First-principles data

According to PBEsol, rutile iridium dioxide (-3% strain applied along the [001] axis) has a unit cell dimension a of 4.518 Å, a length of lattice vector c of 3.056 Å, a crystal density of 11.94 g/cm³, a mean nearest-neighbour distance of 1.951 Å, a shortest O–neighbor distance in the first coordination shell of 1.951 Å and a distance from O to its farthest first-shell neighbor of 1.971 Å. Experimentally, unstrained IrO2 (P42/mnm) has a density of 11.7 g/cm³. Experimentally, unstrained IrO2 (rutile, P42/mnm) has a = 4.499, c = 3.153 Å (300 K, synchrotron powder XRD).
At the r2SCAN+rVV10 level, Pb$_{3}$S$_{2}$Te in No. 65 shows an energy relative to the ordered I4/mmm structure of 6.460 meV/atom.
According to PW91+SOC, Si3GeSn2 in Imm2 (-1.5% uniaxial strain along [010]) has a density of states N(E) averaged over approximately E$_{F}$ ± 0.2 eV of 0.060 states/eV per atom.
According to PBEsol, As$_{3}$Ga$_{4}$Sb in No. 215 (remark: doubtful: the k-mesh, or the interpolation on it, may be too coarse) has an estimated Vickers hardness (empirical correlation) of 3.625 GPa, a longitudinal sound velocity v$_{l}$ (polycrystalline) of 4.163 km/s, an aggregate shear-wave velocity V$_{S}$ of 2.114 km/s and a Debye temperature Θ$_{D}$ from the average sound velocity of 244.0 K.
At the HSE06 level, Sc2GaAlO6 in P-6m2 shows a theoretical electronic band gap of 5.23 eV.
According to PBEsol, Al$_{2}$AsP in No. 8 has a volume of 21.7 Å^3/atom.
At the PBEsol level, GeN$_{8}$Si$_{5}$ in No. 6 (+2% equibiaxial strain in (001), other strain components zero) shows a ΔE vs. the undeformed cell of 14.16 meV/atom and an average in-plane normal stress (+ tensile, − compressive) of 10.26 GPa.
According to PBE, lead hafnium titanium oxide (Pb$_{2}$HfTiO$_{6}$) in No. 123 (remark: doubtful) has an electron effective mass of 0.75 m0.
According to PBE, copper platinum iron oxide (CuPt$_{2}$FeO$_{4}$) in No. 12 has a shortest Fe–neighbor distance in the first coordination shell of 1.911 Å and a distance from Fe to its farthest first-shell neighbor of 1.944 Å.
At the r2SCAN level, orthorhombic CuO$_{2}$Sr shows a density of states N(E) averaged over approximately E$_{F}$ ± 0.2 eV of 0.166 states/eV per atom.
According to PBE+U, F$_{2}$K$_{2}$O$_{3}$V$_{2}$ in No. 12 has a highest spin moment of any atom of 1.840 μB.
According to PBE, ruthenium niobium oxide (RuNbO$_{4}$) in No. 65 ([100], [010] shear strain component = +2.25%) has a density of states N(E) averaged over approximately E$_{F}$ ± 0.2 eV of 0.566 states/eV per atom, a spin polarization near the Fermi level of -45.94 %, a highest spin moment of any atom of 0.804 μB, a ΔE vs. the undeformed cell of 0.466 meV/atom and a σ$_{shear}$ of 0.595 GPa.
At the revTPSS level, SbTe in No. 225 shows a volume of 30.7 Å^3/atom.
At the Tersoff (force field) level, Ge$_{3}$Si$_{5}$ in No. 215 (-3% equibiaxial strain in (110), other strain components zero) shows a ΔE vs. the undeformed cell of 28.00 meV/atom and an average in-plane normal stress (+ tensile, − compressive) of -7.567 GPa.
According to PBE, 4H-Ge in P63/mmc (-4.5% biaxial strain in the (0001) plane, other dimensions held) has a ΔE vs. the undeformed cell of 53.90 meV/atom and an average in-plane normal stress (+ tensile, − compressive) of -8.909 GPa.
According to PBE, tantalum iridium silicide (TaIrSi$_{2}$) in No. 31 has a crystal density of 12.27 g/cm³, a mean nearest-neighbour distance of 2.544 Å, a unit cell dimension a of 4.131 Å, a b of 5.594 Å, a length of lattice vector c of 5.029 Å and an avg. NN distance at the Ta site (15 neighbors) of 2.975 Å.
At the PBE+U level, Mg4Cr2O7 in Cmce shows a unit cell dimension a of 11.82 Å, a b of 5.717 Å and a length of lattice vector c of 8.082 Å.
According to PBE, CoPtGeSi in Pm has a volume of 14.2 Å^3/atom.
At the SCAN level, TiW5 in Cmmm shows a density of states N(E) averaged over approximately E$_{F}$ ± 0.2 eV of 0.466 states/eV per atom.
According to PBE, ruthenium nickel germanide (RuNiGe$_{4}$) in No. 166 (+1% (11-20) biaxial strain) has a volume of 16.9 Å^3/atom.
According to PBEsol, lanthanum copper vanadium oxide (La$_{2}$CuVO$_{6}$) in No. 123 has a volume of 11.5 Å^3/atom.
According to HSE06, rhombohedral aluminium carbide in No. 166 (+3% strain applied along the [0001] axis) has a theoretical lowest direct band-gap energy E$_{dir}$ of 2.920 eV.
According to HSE06, α-Bi2O3 in P21/c has a theoretical lowest direct band-gap energy E$_{dir}$ of 3.555 eV. In experiments on Bi2O3 (β, tetragonal, P-421c), the band gap is 2.58 eV.
According to PBE+D3, wurtzite cadmium selenide in No. 186 (-1.5% strain applied along the [0001] axis) has a volume of 28.5 Å^3/atom. In experiments on unstrained CdSe (P63mc), the volume is 28.05 Å³/atom (diffraction).
According to PBEsol, CoAu$_{2}$Ag intermetallic in No. 12 (+0.8% strain applied along the [100] axis) has a density of states N(E) averaged over approximately E$_{F}$ ± 0.2 eV of 1.021 states/eV per atom, an average Fermi velocity of 2.765 10⁵ m/s, a spin polarization near the Fermi level of -70.49 %, a highest spin moment of any atom of 1.749 μB, a ΔE vs. the undeformed cell of 0.338 meV/atom and an axial stress under uniaxial loading (tensile positive) of 0.861 GPa.
According to PBE+D3, BiSb3Se3Te3 in R3m (+0.8% uniaxial strain along [100]) has a volume of 30.8 Å^3/atom.
At the GW (G₀W₀@PBE) level, NaCl-type sodium hydride shows a theoretical lowest direct band-gap energy E$_{dir}$ of 7.036 eV.
According to MACE-MPA-0 (machine-learned potential), rock-salt CsH in Fm-3m has a G$_{Hill}$ of 9.04 GPa, a Young's modulus (Voigt–Reuss–Hill average) of 22.61 GPa, an elastic modulus C$_{11}$ of 33.68 GPa, an elastic modulus C$_{12}$ of 5.81 GPa and an elastic modulus C$_{44}$ of 6.72 GPa.
At the PBE level, zirconium cadmium aluminum carbide (Zr$_{4}$CdAlC$_{2}$) in No. 187 shows a volume of 18.0 Å^3/atom.
At the WC level, CoNiCuAl3 in Cmcm (remark: doubtful: it includes the strain energy of another functional's geometry) shows an enthalpy of formation of -0.33 eV per atom.
According to r2SCAN, cubic BZO in No. 221 has a volume of 15.0 Å^3/atom. In the lab, it shows a volume of 14.73 Å³/atom (diffraction).
At the r2SCAN+rVV10 level, Fe$_{3}$Li$_{3}$O$_{8}$Te in No. 166 (+1.6% strain applied along the [0001] axis) (remark: doubtful) shows a density of states N(E) averaged over approximately E$_{F}$ ± 0.4 eV of 0.235 states/eV per atom and a spin polarization near the Fermi level of -99.98 %.